Within r2SCAN, rhombohedral Y$_7$ScO$_{12}$ (R$\bar{3}$) is found to have a volume of 14.5 Å³/atom.
orthorhombic LiScSe$_2$ (Imma) was studied in r2SCAN+D4, where its energy of formation equals -1.78 eV/atom.
In experiments on BaAu2F8 (I-4), the volume is 16.55 Å³/atom (diffraction). Within r2SCAN, BaAu2F8 (I422) is found to have a volume of 18.4 Å³/atom.
Sr2NiNbO6 (I4/m) was studied in r2SCAN, where its density equals 5.86 g/cm³, its energy above competing phases equals 3 meV/atom, its cohesive energy equals 5.86 eV/atom and its states at Fermi level equals 0.10 per eV per atom.
Cu3VSe4 (P-43m) was studied in r2SCAN+rVV10, where its energy to give off solid Se equals 0.72 eV per Se atom and its mass that the first step gives off as Se equals 37.8 %.
Within r2SCAN, YAcO2Cl2 (Ima2) is found to have an energy of formation of -3.45 eV/atom.
orthorhombic NbVCl$_6$ (Fdd2) was studied in PBE, where its density equals 2.92 g/cm³, its energy above competing phases equals 51 meV/atom, its cohesive energy equals 3.89 eV/atom and its states at Fermi level equals 0.65 per eV per atom.
cubic MnFe$_2$Co (Fm$\bar{3}$m) was studied in PBE, where its density equals 8.22 g/cm³, its energy above competing phases equals 128 meV/atom, its cohesive energy equals 4.61 eV/atom and its states at Fermi level equals 1.00 per eV per atom.
trigonal BaGaSnH (P3m1) was studied in r2SCAN, where its calculated band gap equals 0.52 eV.
ThCr2Si2-type BaRh2As2 (I4/mmm) was studied in anisotropic Eliashberg theory in PBEsol, where its superconducting temperature by anisotropic Eliashberg theory equals 1.0 K.
Am2Mo3Si4 (P21/c) was studied in the free ion's multiplets, where its free f ion's effective moment at 300 K equals 1.1 μB.
monoclinic AgAuIn$_2$Te$_4$ (P2$_1$) was studied in r2SCAN+rVV10, where its volume equals 33.1 Å³/atom.
monoclinic LiTaSiO$_5$ (Cc) was studied in HSE06, where its calculated band gap equals 5.53 eV.
trigonal Ba$_3$SrNb$_2$O$_9$ (P$\bar{3}$m1) was studied in HSE06, where its calculated band gap equals 4.45 eV.
Within DD-RSH-CAM with spin-orbit coupling, Rb3As7 (P21) is found to have a calculated excess of the least direct gap over the band gap by DD-RSH-CAM of 0.00 eV.
hexagonal RbAu$_2$ (P6/mmm) was studied in r2SCAN, where its calculated band gap equals 0.00 eV.
TcOF2 (Cmc21) was studied in r2SCAN+rVV10, where its density equals 5.23 g/cm³, its energy above competing phases equals 51 meV/atom and its cohesive energy equals 4.90 eV/atom.
Within r2SCAN, trigonal KAg$_3$Mn(CN)$_6$ (P312) is found to have a largest atomic moment of 4.22 μB, a magnetisation of 0.00 T and a lead of parallel spins over the best other order of -1 meV per magnetic atom.
Experiment gives BeO (P63mc) a density of 3.03 g/cm³ (293 K) and a cohesive energy of 281 kcal/mol (atomization energy per formula unit). Within r2SCAN, cubic beryllium oxide (Fm$\bar{3}$m) is found to have a density of 3.50 g/cm³, an energy above competing phases of 504 meV/atom and a cohesive energy of 5.79 eV/atom.
tetragonal BaY$_2$H$_6$ (I4/mmm) was studied in r2SCAN, where its net moment equals 0.04 μB/atom.
monoclinic CrO$_2$Cl$_2$ (P2$_1$) was studied in r2SCAN+rVV10, where its density equals 2.51 g/cm³, its energy above competing phases equals 94 meV/atom and its cohesive energy equals 3.75 eV/atom.
Within r2SCAN, Li2BeSiO4 (Pmn21) is found to have a net moment of 0.00 μB/atom.
Within r2SCAN+rVV10, orthorhombic MnRhBi$_3$ (Cmmm) is found to have a largest atomic moment of 4.20 μB, a magnetisation of 0.00 T, a size of the spin polarisation at Fermi level of 0.0 % and a lead of parallel spins over the best other order of -25 meV per magnetic atom.
trigonal KAlTiO$_4$ (P31c) was studied in r2SCAN, where its energy of formation equals -3.07 eV/atom.